DFT results

At the PBEsol+U level, Fe2P2O7 (space group P-1) (remark: without LO-TO splitting) shows a highest-frequency Γ mode without LO–TO splitting of 1083 cm⁻¹.
At the r2SCAN level, RhScMgO4 (space group Imma, No. 74) (remark: without LO-TO splitting) shows a highest-frequency Γ mode without LO–TO splitting of 647 cm⁻¹.
According to r2SCAN, BiCrO4F (space group C2/m) (remark: without LO-TO splitting) has a highest-frequency Γ mode without LO–TO splitting of 975 cm⁻¹.
According to r2SCAN+U, MnCoYBaO5 (space group Cm, No. 8) (remark: without LO-TO splitting) has a highest-frequency Γ mode without LO–TO splitting of 540 cm⁻¹.
At the PBEsol+U level, Ba3Fe2PtO9 (space group P63mc) (remark: without LO-TO splitting) shows a highest-frequency Γ mode without LO–TO splitting of 694 cm⁻¹.
At the r2SCAN+rVV10 level, Sn2Zn2Sb3As (space group C2, No. 5) (remark: without LO-TO splitting) shows a highest-frequency Γ mode without LO–TO splitting of 228 cm⁻¹.
At the r2SCAN+rVV10 level, HgGeSe (space group P3m1, No. 156) (remark: without LO-TO splitting) shows a highest-frequency Γ mode without LO–TO splitting of 272 cm⁻¹.
At the r2SCAN+rVV10 level, Sr2SiSe2S2 (space group P2_1/m, No. 11) (remark: without LO-TO splitting) shows a highest-frequency Γ mode without LO–TO splitting of 525 cm⁻¹.
At the r2SCAN+rVV10 level, C2H12FeN10O6 (space group P-1, No. 2) (remark: without LO-TO splitting) shows a highest-frequency Γ mode without LO–TO splitting of 3343 cm⁻¹.
At the r2SCAN level, Ti5La4Ca2O18 (space group R-3m, No. 166) (remark: has imaginary modes; without LO-TO splitting) shows a highest-frequency Γ mode without LO–TO splitting of 873 cm⁻¹.
According to r2SCAN, Ni7PdSi8 (space group P-1) (remark: without LO-TO splitting) has a highest-frequency Γ mode without LO–TO splitting of 419 cm⁻¹.
According to r2SCAN+U, spinel Rh2MnO4 (remark: without LO-TO splitting) has a highest-frequency Γ mode without LO–TO splitting of 602 cm⁻¹.
According to r2SCAN+U, V2ScO6 (space group Cm, No. 8) (remark: without LO-TO splitting) has a highest-frequency Γ mode without LO–TO splitting of 896 cm⁻¹.
According to r2SCAN+rVV10, cubic BiRb3 (space group Fm-3m, No. 225) (remark: has imaginary modes; without LO-TO splitting) has a highest-frequency Γ mode without LO–TO splitting of 76 cm⁻¹.
According to r2SCAN+rVV10, TiPbO3 (space group P2_1/m, No. 11) (remark: has imaginary modes; without LO-TO splitting) has a highest-frequency Γ mode without LO–TO splitting of 726 cm⁻¹. In the lab, TiPbO3 (tetragonal perovskite, P4mm) shows a highest zone-centre phonon of 626.8 cm⁻¹ (ceramic, 300 K, unpolarised Raman).
According to r2SCAN, Be5Hf (space group P6/mmm, No. 191) (remark: without LO-TO splitting) has a highest-frequency Γ mode without LO–TO splitting of 728 cm⁻¹.